1. MnCoB2 (space group Pmn21): DFT-PBE volume per atom 8 Å3/atom
2. MnBiTe3 (space group C2/m): r²SCAN+rVV10 maximum spin magnetic moment on a single atom 3.485 μB
3. 3C-silicon carbide (space group F-43m), at a pressure of 2 GPa: MEAM (force field) volume per atom 10 Å3/atom; vs lab value: SiC (F-43m) at ambient pressure: volume = 10.35 Å³/atom (diffraction)
4. In5GaSb3As3 (space group Cm): PET-MAD-S 1.6 (machine-learned potential) isotropic shear modulus μ (Hill approximation) 24.49 GPa, VRH-averaged elastic modulus E 62.99 GPa
5. TiWSi4 (space group Amm2), -2.4% uniaxial strain along [001]: DFT-r2SCAN volume per atom 14 Å3/atom
6. Mg2SnGeO6 (space group R3), +0.5% biaxial strain in the (0001) plane: DFT-PBE volume per atom 11 Å3/atom
7. Ge2SbGaTe5 (space group P3m1), biaxial ε_∥ = -1.6%, (0001) plane: rev-vdW-DF2 lattice parameter a 4.127 angstrom, c 17.06 angstrom, ρ 6.431 g/cm3, nearest-neighbor distance averaged over all atoms 2.911 angstrom, min. Te–1NN distance 2.761 angstrom, longest Te bond length in the first coordination shell 3.170 angstrom
8. Heusler MnFe2Al (space group Fm-3m): DFT-PBEsol (remark: not the ground state) ρ 7.320 g/cm3, nearest-neighbor distance averaged over all atoms 2.425 angstrom, lattice parameter a 5.601 angstrom, mean distance between the aluminum site and the 8 closest atoms 2.425 angstrom; vs lab value: a = 5.816 Å (experiment)
9. BaCuHfO4 (space group I4mm), at a pressure of 8 GPa: r²SCAN+rVV10 (remark: doubtful) density of states within about 0.2 eV of the Fermi energy 0.090 states/eV per atom
10. MgPd (space group Pm-3m), at the lattice parameters of MgAg: r²SCAN+rVV10 (remark: without LO-TO splitting) top zone-centre optical mode 190 1/cm
11. stannite copper cadmium germanium selenide, biaxial ε_∥ = -2.4%, (001) plane: DFT-PBEsol (remark: doubtful) direction-averaged in-plane stress σ_ip (positive for tension) -1.709 GPa
12. CaZrAg2Pb2 (space group P-62m), at a pressure of 6 GPa: DFT-PBE lattice parameter a 7.170 angstrom, c 9.088 angstrom, ρ 9.375 g/cm3, nearest-neighbor distance averaged over all atoms 2.890 angstrom, min. Pb–1NN distance 2.789 angstrom, longest Pb bond length in the first coordination shell 3.178 angstrom
13. Cu2CoSiS4 (space group I-42m), +0.8% biaxial strain in the (001) plane: DFT-PBEsol volume per atom 17 Å3/atom; vs lab value: unstrained Cu2CoSiS4 (I-42m): volume = 17.87 Å³/atom (diffraction)
14. ordered Sc0.8In0.2N (space group C2/m): DFT-PBE static k value 51
15. NbZrO4 (space group P-4m2): DFT-r2SCAN (remark: doubtful: it includes the strain energy of another functional's geometry) enthalpy of formation -3.1 eV/atom
16. ordered Cd0.25Hg0.75Te (space group P-4m2): PET-MAD-S 1.6 (machine-learned potential) volume per atom 35 Å3/atom